Simulation summary

compound  space group  system  observed  method  result
barium magnesium orthosilicate (BaMgSiO4)  P63  -  -  DFT-r2SCAN  magnetic moment 0.00 μB/atom
Pr2FeCoSi6  P4mm  -  -  DFT-r2SCAN  formation energy -0.52 eV/atom
Mg MOF-74 with Ni on 3 of six sites and Cl on its rings  -  -  -  Ours   (PBE-D4)  binding of PH3 107 kJ/mol; binding of CO2 49.0 kJ/mol; largest sphere that fits 9.76 Å; largest sphere that passes 8.2 Å
protactinium monocarbide (PaC)  P63/mmc  -  -  r2SCAN+rVV10  formation energy -0.18 eV/atom
fourfold F beside Y in HfO2, 3.2 nm on 1.4 nm of SiO2  -  -  -  HSE06 trap levels in multiphonon rate equations with Poisson's equation  log10 of the threshold drift in mV -0.913
PbAlF5  P2/c  -  -  DFT-r2SCAN  density 6.20 g/cm³; energy above competing phases 25 meV/atom; cohesive energy 4.85 eV/atom
NaHf2RuAu2  P4/mmm  -  -  DFT-r2SCAN  magnetic moment 0.00 μB/atom
CaHf4Pd3  P4/mmm  (0 0 1)-oriented surface  -  DFT-r2SCAN  work function 1.98 eV
Ba2PdO2Cl2  I4/mmm  -  -  r2SCAN+rVV10  density 5.64 g/cm³; energy above competing phases 26 meV/atom; cohesive energy 4.81 eV/atom
GeS  P1  -  -  r2SCAN+D4  energy above competing phases 33 meV/atom
RbBiRh2O6  R-3  -  -  DFT-PBEsol  volume 17.4 Å³/atom
La2SbO2  Cmce  -  -  DFT-r2SCAN  density 6.09 g/cm³; energy above competing phases -69 meV/atom; cohesive energy 6.19 eV/atom
scheelite-type PWO  I41/a  -  density 8.2 g/cm³ (single crystal)  r2SCAN+rVV10  density 8.52 g/cm³; energy above competing phases -74 meV/atom; cohesive energy 5.92 eV/atom
HfNiCuSi2  P4/nmm  -  -  DFT-r2SCAN  formation energy -0.60 eV/atom
Zn2TaN3  Cmc21  (1 0 0)-oriented surface  -  r2SCAN+rVV10  semilocal ionisation energy 5.86 eV; semilocal electron affinity 3.15 eV
HT-TiPtGe  Pnma  -  -  DFT-r2SCAN  density 11.22 g/cm³; cohesive energy 5.59 eV/atom; states at Fermi level 0.124 per eV per atom
MgCdSiSe4  I-4  -  -  G₀W₀@r2SCAN  least direct gap by G0W0 from r2SCAN 3.45 eV; excess of the least direct gap over the band gap by G0W0 from r2SCAN 0.09 eV
Ba5Cd4Zn6O15  C2/m  -  -  DFT-r2SCAN  density 6.78 g/cm³; energy above competing phases 42 meV/atom; cohesive energy 4.11 eV/atom
KYNi4As4  P4/mmm  (0 0 1)-oriented surface, different surface termination, without spin polarization  -  DFT-r2SCAN  surface energy 0.56 J/m2
lead manganite (PbMnO3)  P4mm  -  -  r2SCAN+U  magnetic moment 0.60 μB/atom
Ni31Ge6Si6  P3  (0001)-oriented surface  -  RPBE  adsorption energy of C by RPBE 1.35 eV; adsorption energy of O by RPBE 0.38 eV; adsorption energy of C less that of O by RPBE 0.97 eV
silicon alloyed with 5% germanium and grown at 900 °C with 10^19.23 gallium atoms per cubic centimeter  -  -  -  Ours   (r2SCAN)  log10 of the holes per cm³ 19.23; log10 of the solubility per cm³ 20.17
GaAs:Be (40% GaSb, [Be] = 10^18.85 cm⁻³, growth temperature 650 °C, anion share 0.5)  -  -  -  VASP (PBEsol with hybrid band edges)  log10 of the holes per cm³ 18.85; log10 of the compensating charge per cm³ 14.28; supersaturation -0.347 eV
columbite-type tin dioxide  -  start: r²SCAN  SnO2 (Pbcn): band gap 3.74 eV (film, optical transmission)  GW (G₀W₀@r2SCAN)  calculated band gap 3.69 eV